## Sr4Cr3O9 in C2
r2SCAN+U results
atomic volume: 13.1 Å3/atom
experimental value: Sr4Cr3O9 (P3): volume 13.14 Å³/atom (diffraction)

## monoclinic Pt3Si
r²SCAN results
atomic volume: 14.9 Å3/atom

## Zr6CoBi2 in P-62m
r²SCAN results
atomic volume: 22.1 Å3/atom

## MgV4O10 in P21
r2SCAN+U results
atomic volume: 12.8 Å3/atom

## NiVO4 in C2/m
HSE06 results
atomic volume: 11.1 Å3/atom

## Sc5Sb3S in P6_3/mcm
r²SCAN results
atomic volume: 21.3 Å3/atom

## KNaCdO2 in C2/c
r²SCAN results
atomic volume: 17.1 Å3/atom

## Ba4Ir2O9 in P6_3/mmc
r²SCAN results
atomic volume: 16.6 Å3/atom

## K2MnO3 in Cmcm
r2SCAN+U results
atomic volume: 15.2 Å3/atom

## MnBO3 in C2/c
r2SCAN+U results
atomic volume: 9.2 Å3/atom

## Bi24V2O41 in P222
HSE06 results
atomic volume: 16.4 Å3/atom

## Ca4Rh7Bi6 in Im-3m
r²SCAN results
atomic volume: 21.1 Å3/atom